1. Cr₃Fe₃O₈ (C2/m, monoclinic): r2SCAN+U ΔHf -2.0 eV/atom
2. GdB₂C (I4₁/amd, tetragonal): r²SCAN ΔHf -0.5 eV/atom
3. InLu₂Li (Fm3̄m, cubic): r²SCAN ΔHf -0.3 eV/atom
4. OsSrF₈ (P4̄2m, tetragonal): r²SCAN ΔHf -2.5 eV/atom
5. zinc diarsenide (I4₁22, tetragonal): r²SCAN ΔHf -0.1 eV/atom [experiment: ZnAs2 (P21/c): formation enthalpy = -0.2543 eV/atom (emf of a molten-salt cell)]
6. MnCuF₄ (P2₁/c, monoclinic): r2SCAN+U ΔHf -2.4 eV/atom
7. K2MoCl6 (C2/m): r2SCAN+U+rVV10 ΔHf -1.7 eV/atom [experiment: K2MoCl6 (Fm-3m): formation enthalpy = -1475 kJ/mol, or -1.699 eV/atom (single crystal, 298 K)]
8. YbSiH₆ (C2/c, monoclinic): PBE ΔHf -0.1 eV/atom
9. TmOCl (P4/nmm, tetragonal): PBE ΔHf -3.1 eV/atom [experiment: TmOCl (R-3m): formation enthalpy = -990 kJ/mol, or -3.42 eV/atom (powder, average of published experimental values)]
10. Al₃LiSb₂Te₂ (F4̄3m, cubic): r²SCAN ΔHf -0.5 eV/atom
11. La2MgAs2 (P4/mbm): r²SCAN ΔHf -1.3 eV/atom
12. Fe3NiSi4 (R3), no spin: r²SCAN ΔHf -0.3 eV/atom